Computed values

1. MgCu2O3 [P3m1], at 16 GPa: PBEsol D(E) averaged from about 0.2 eV below to about 0.2 eV above EF 0.763 states/eV per atom
2. CdGeO2Br2 [#25], in the CdGeO2Cl2 lattice: PBE+D3(BJ) (remark: doubtful: the gap is so narrow that the bands may be crossed or inverted) computed bandgap 0.08 eV
3. LiAlH4 [I41/a], +1% uniaxial strain along [001]: LAK average volume per atom 9.4 A^3/atom; vs observed: unstrained LiAlH4 (P21/c): volume 11.47 Å³/atom (diffraction)
4. Al2GaScN4 [#111], under biaxial strain of -1.6% in the (001) plane: PBEsol strain energy per atom 4.001 meV atom⁻¹, ⟨σ∥⟩ (tension positive) -3.455 GPa
5. barium calcium tungsten oxide [#87]: GLLB-SC computed bandgap 5.25 eV; vs observed: optical gap 3.6 eV (at room temperature, from the onset of optical absorption)
6. PbSn [R-3m], -3% biaxial strain in the (10-10) plane: LDA (remark: doubtful) strain energy per atom 8.020 meV atom⁻¹
7. GeSi3 [P-4m2]: MACE-MPA-0 (machine-learned potential) elastic stiffness c44 59.31 GPa
8. MnFe2Pt3Ni6 [Pmm2]: PBE (remark: doubtful: it includes the strain energy of another functional's geometry) formation energy per atom -0.18 eV per atom
9. titania [#137]: revPBE average volume per atom 10.6 A^3/atom; vs observed: TiO2 (P42/mnm): volume 10.38 Å³/atom (diffraction)
10. ordered Hf0.5Ti0.5C [#166]: PBEsol unit-cell parameter a 3.164 Å, unit-cell edge length c 15.42 Å, mass density 9.327 g/cm³, mean NN distance 2.214 Å
11. WMoS6 [P4/mmm]: LDA (remark: doubtful) D(E) averaged from about 0.2 eV below to about 0.2 eV above EF 0.602 states/eV per atom
12. Os4TlCsO12 [#119]: SevenNet-0 (machine-learned potential) (remark: doubtful) formation energy per atom -1.13 eV per atom
13. TaReS4, sheet: PW91 EA 4.51 eV
14. TaNbO5 [Pmn21], +1.5% biaxial strain in the (010) plane: PBEsol unit-cell parameter a 3.891 Å, b-axis lattice constant 3.872 Å, unit-cell edge length c 13.15 Å, mass density 5.931 g/cm³, mean NN distance 1.908 Å, shortest center-to-vertex distance in the Nb coordination polyhedron 1.821 Å
15. Sr2ZrSnO6 [I4/m]: PBE softest optical mode frequency at q = 0 (negative if unstable) -82.67 cm-1, ε∞ (isotropic average) 4.345, long-wavelength refractive index n∞ averaged over polarisation directions 2.084, double refraction (ne − no) 0.030
16. Fe16Er6Ge7 [#225]: PBE unit-cell parameter a 11.97 Å
17. ZnGeCl6 [#148]: MACE-MPA-0 (machine-learned potential) softest optical mode frequency at q = 0 (negative if unstable) 49.00 cm-1
18. AuGa2 [Fm-3m]: CHGNet 0.3.0 (machine-learned potential) polycrystalline shear modulus in the Voigt-Reuss-Hill approximation 3.81 GPa, Young's modulus (Voigt–Reuss–Hill average) 11.22 GPa, elastic stiffness c11 74.66 GPa, elastic stiffness c12 68.81 GPa, elastic stiffness c44 4.55 GPa, Poisson's ratio (Hill) 0.474
19. NiMgLi2F7 [#74]: PBE+U average volume per atom 11.5 A^3/atom
20. Y3TaO7 [Cmme]: r²SCAN (remark: doubtful: it includes the strain energy of another functional's geometry) formation energy per atom -3.46 eV per atom
21. ordered Ge0.5Si0.5O2 [#5], under biaxial strain of -0.75% in the (001) plane: PET-MAD-S 1.6 (machine-learned potential) strain energy per atom 0.395 meV atom⁻¹, ⟨σ∥⟩ (tension positive) -0.542 GPa
22. Rb5Cl4I [P4/mmm], at 1.5 GPa: PBE average volume per atom 35.6 A^3/atom
23. Mn2SrSb2 [#164]: rev-vdW-DF2 (remark: not the ground state) total magnetic moment per atom 1.23 Bohr magnetons per atom
24. B1 caesium fluoride, pressure: 4 GPa: r²SCAN computed Eg^dir 6.012 eV